Boltzmann equation in PET-MAD, on a structure that the potential relaxed and DFT didn't gives Y₂MgSe₄ (Fd3̄m) (temperature: 300) a fractional contribution of the wave-like channel to κ_ph at room temperature from the BTE using a machine-learning potential (MLP) of 3.55 %, a relative contribution of four-phonon processes to the scattering of heat-carrying modes at room temperature, from the Boltzmann transport equation with a machine-learned potential of 6.9 %, a phonon mean free path at 50% cumulative lattice thermal conductivity at room temperature (BTE, machine-learning potential) of 87.8 nm, a MLIP lattice thermal conductivity in the a direction at room temperature from the phonon BTE of 5.80 W/(m·K), a κ_ph,b (300 K, MLIP + BTE) of 5.80 W/(m·K) and a κ_L along c at room temperature (MLIP-BTE) of 5.80 W/(m·K). Boltzmann equation in PET-MAD, on a structure that the potential relaxed and DFT didn't gives ZnGa₂O₄ (Fd3̄m) (temperature: 300, grain: 20) a fractional contribution of the wave-like channel to κ_ph at room temperature from the BTE using a machine-learning potential (MLP) of 3.67 %, a relative contribution of four-phonon processes to the scattering of heat-carrying modes at room temperature, from the Boltzmann transport equation with a machine-learned potential of 3.4 %, a phonon mean free path at 50% cumulative lattice thermal conductivity at room temperature (BTE, machine-learning potential) of 115.4 nm, a MLIP lattice thermal conductivity in the a direction at room temperature from the phonon BTE of 21.23 W/(m·K), a κ_ph,b (300 K, MLIP + BTE) of 21.23 W/(m·K) and a κ_L along c at room temperature (MLIP-BTE) of 21.23 W/(m·K). In the lab, ZnGa2O4 (Fd-3m) shows a thermal conductivity of 22.1 W/(m K) (single crystal, 295 K, laser flash diffusivity) and a thermal conductivity of 22.1 W/(m K) (spinel, single crystal, 298 K).